Computed values

Q: What does rev-vdW-DF2 give for CoCl2 (C2/m) (remark: not the ground state)?
A: The largest spin moment on one atom is 2.367 μB.
Experiment gives CoCl2 (rhombohedral, R-3m) an ordered moment of 3.1 μB (for Co, neutron diffraction).

Q: What does LDA give for Sr2ZrNbO6 (P4/mmm) (remark: doubtful: it includes the strain energy of another functional's geometry)?
A: The energy of formation is -3.4 eV per atom.

Task: estimate the GGA-PBEsol result for SrAl2Si2 (P-3m1).
Answer: lattice constant a 4.178 Å, lattice constant c 7.329 Å, density 2.965 g/cm³, mean distance to the nearest neighbour 2.644 Å, shortest distance from Al to its first shell of neighbours 2.521 Å and longest distance from Al to its first shell of neighbours 2.583 Å
In the lab, it shows a = 4.183, c = 7.41 Å (single crystal, 90 K, single-crystal diffraction).

Q: What does LDA give for orthorhombic magnesium germanium nitride (Pna21) (+3% biaxial strain in the (100) plane)?
A: The volume is 12 Å³ per atom.